Calculated properties

r2SCAN+rVV10 run on hexagonal BN, (0001) biaxial strain, ε = +3% finished: V/N = 9.4 Å^3/atom; vs observed: unstrained BN (P63/mmc): volume 9.04 Å³/atom (diffraction)
PET-MAD-S 1.6 (machine-learned potential) run on Na2 O1 (space group Pn-3m, #224) finished: V/N = 20.5 Å^3/atom; vs observed: Na2 O1 (Fm-3m): volume 14.25 Å³/atom (diffraction)
PET-OMat-S (machine-learned potential) run on C1 Ge3 Si3 Sn1 (space group R3m, #160) finished: V/N = 20.1 Å^3/atom
PBE+D3(BJ) run on InBPAs (space group R3m), at 5 GPa finished: V/N = 16.6 Å^3/atom
non-SCC DFTB (tight binding) run on O2 Si1 (space group Ama2, #40), (100) biaxial strain, ε = -2% finished: V/N = 13.7 Å^3/atom; vs observed: unstrained O2 Si1 (P3221): volume 12.55 Å³/atom (diffraction)
r2SCAN run on Ge1 Hf4 O16 Si1 Sn2 (space group P-4m2, #115), uniaxial strain ε = +0.8% along [110] finished: V/N = 12.1 Å^3/atom
PET-OMat-S (machine-learned potential) run on Ta2NbWO8 (space group C2/m) finished: V/N = 12.3 Å^3/atom
PET-OMAD-S (machine-learned potential) run on Sn3SeTe2 (space group P-3m1), -1.2% biaxial strain in the (0001) plane finished: V/N = 29.1 Å^3/atom
MACE-MPA-0 (machine-learned potential) run on As1 Ga2 P1 (space group Cm, #8), uniaxial strain ε = +0.8% along [001] finished: V/N = 22.4 Å^3/atom
rev-vdW-DF2 run on O2 Pt1 Zn1 (space group P4/nmm, #129) finished: V/N = 12.4 Å^3/atom
SevenNet-0+D3(BJ) (machine-learned potential) run on Cu1 Ge1 In1 Se4 (space group I-4, #82), (001) biaxial strain, ε = +2% finished: V/N = 25.2 Å^3/atom
MACE-MPA-0 (machine-learned potential) run on Ag1 W3 (space group P2/m, #10), pressure: 7.5 GPa finished: V/N = 15.6 Å^3/atom